- HfGeO4 [P-421m, #113], (1 0 0) face, 6.9 Å film: TASK theoretical electronic band gap 5.1 eV
- Nb3In [P4/mmm, #123]: optB86b-vdW theoretical electronic band gap 0.0 eV; vs observed: Nb3In (Pm-3n): band gap 0 eV (a metal, no gap)
- Ir3PtGa4 [P4/mmm, #123], (1 1 0) face, 10.3 Å film: hybrid DFT (HSE06) theoretical electronic band gap 0.0 eV
- VGeSb [P4/nmm, #129], (1 0 0) face, 3.6 Å film: HSEsol (remark: doubtful) theoretical electronic band gap 0.4 eV
- YB2C [Pbam], (100) surface, 6.7 Å film: MS-B86bl theoretical electronic band gap 0.0 eV
- RhClI2 [C2/m, #12]: DFT (LDA) theoretical electronic band gap 0.8 eV
- Ca2ZnN2 [I4/mmm, #139]: HSE06@PBE theoretical electronic band gap 1.8 eV; vs observed: band gap 1.6 eV (crystalline Ca2ZnN2, powder)
- TaSn2 [Fddd, #70], (1 0 0) face, 7.0 Å film: hybrid DFT (HSE06) theoretical electronic band gap 0.0 eV
- Co2NiGa3 [P4/mmm, #123], (1 1 0) face, 3.9 Å film: HISS theoretical electronic band gap 0.0 eV
- Y3CBi [P63/mmc, #194], (10-10) face, 5.8 Å film: hybrid DFT (HSE06) theoretical electronic band gap 0.0 eV
- Sc2In2GaN5 [Immm, #71], (0 1 0) face, 9.1 Å film: DFT (LDA) theoretical electronic band gap 0.8 eV
- ScPd6PbGe [P-6, #174]: WC theoretical electronic band gap 0.0 eV